Formula  Space group  Case  Theory  Remark  Result  experiment
Ta2Nb4C3  Cm  -  MACE-MPA-0 (machine-learned potential)  -  atomic volume 14 Å^3/atom  -
antiperovskite Y3TlC  -  -  PET-OMat-S (machine-learned potential)  -  atomic volume 24 Å^3/atom  -
CdZnSn2O6  R3  biaxial ε∥ = +3%, (10-10) plane  GGA-PBEsol  -  atomic volume 13 Å^3/atom  -
CoRuGeSi  P4mm  -1% biaxial strain in the (110) plane  MACE-MPA-0 (machine-learned potential)  -  total energy per atom referenced to zero strain 3.181 meV/atom; mean in-plane normal stress in the tension-positive convention -3.982 GPa  -
CaNi2O4  Cmcm  -  r²SCAN  doubtful: it includes the strain energy of another functional's geometry  formation energy per atom -1.7 eV per atom  -
ordered Ga0.75Al0.25N  Pm  -  GFN1-xTB (tight binding)  -  atomic volume 13 Å^3/atom  -
CdZnSeTe  Pmm2  -  PET-MAD-S 1.6 (machine-learned potential)  without LO-TO splitting  highest optical phonon frequency at Γ 183 cm^-1  -
AuCu3Sn4  C2/m  -  GGA-PBE  -  mean density of states in a window of roughly ±0.2 eV centred on EF 0.342 states/eV per atom  -
YInAlN3  C2/m  -  GGA-PBE  doubtful: it includes the strain energy of another functional's geometry  formation energy per atom -0.8 eV per atom  -
La2ZnSnO6  P4/mmm  -  GGA-PBEsol  -  formation energy per atom -2.5 eV per atom  -
Bi2Sb2Se3Te3  Cm  at a pressure of 3 GPa  vdW-DF-C09  -  atomic volume 29 Å^3/atom  -
Hf2ZrSiSe8  Cm  -  GGA-PBE  -  mean radius of the first coordination shell around the selenium site 2.606 Å  -
Ca2Si  Fm-3m  -  HSE  -  calculated minimum direct energy gap 1.075 eV  Ca2Si (Pnma): band gap = 0.9 eV (298 K)
Ge5SiN8  R-3m  -  PET-OMat-S (machine-learned potential)  -  elastic stiffness coefficient c44 152.4 GPa; ν_VRH 0.175; HV (empirical estimate) 26.84 GPa; polycrystalline P-wave velocity 8.655 km/s; vt (polycrystal) 5.432 km/s; Debye temperature (elastic) 829.1 K  -
TaSn4S10  P-3m1  +1.6% [1-100] uniaxial strain, lateral dimensions fixed  r²SCAN  -  mean density of states in a window of roughly ±0.4 eV centred on EF 0.170 states/eV per atom  -
TlGaSSe  -  2D sheet  r²SCAN  doubtful  ionization potential (IP) 5.8 eV  -
CsCl-type MgLa  -  biaxial ε∥ = -2%, (001) plane  PBE+D3(BJ)  -  atomic volume 29 Å^3/atom  unstrained MgLa (Pm-3m): volume = 31.17 Å³/atom (diffraction)
Mg3SSe2  P-3m1  -  r²SCAN  -  formation energy per atom -1.5 eV per atom  -
Rb2Cd2Cl3I3  P-4m2  with the lattice vectors of Cs2Cd2Cl3I3  GGA-PBE  -  directionally averaged hole effective mass (harmonic mean) 0.627 m_0  -
MoReS3Se  P3m1  biaxial ε∥ = +3%, (0001) plane  PBE+D3(BJ)  -  atomic volume 18 Å^3/atom  -
Mo6CoCu  Pm-3  -  EAM (force field)  -  lowest zone-centre optic mode frequency (negative when imaginary) 141.6 cm^-1  -
In2PBi  R3m  -  vdW-DF  -  atomic volume 35 Å^3/atom  -
NaSrIn3P4  P-43m  +3% biaxial strain in the (001) plane, other dimensions held  PET-OMAD-S+D3(BJ) (machine-learned potential)  -  total energy per atom referenced to zero strain 16.24 meV/atom; mean in-plane normal stress in the tension-positive convention 3.055 GPa  -
copper indium oxide (CuInO2)  P3m1  with the lattice vectors of CuGaO2  r²SCAN+D3(BJ)-ATM  -  mean density of states in a window of roughly ±0.2 eV centred on EF 0.418 states/eV per atom; mean Fermi speed 2.107 10⁵ m/s  -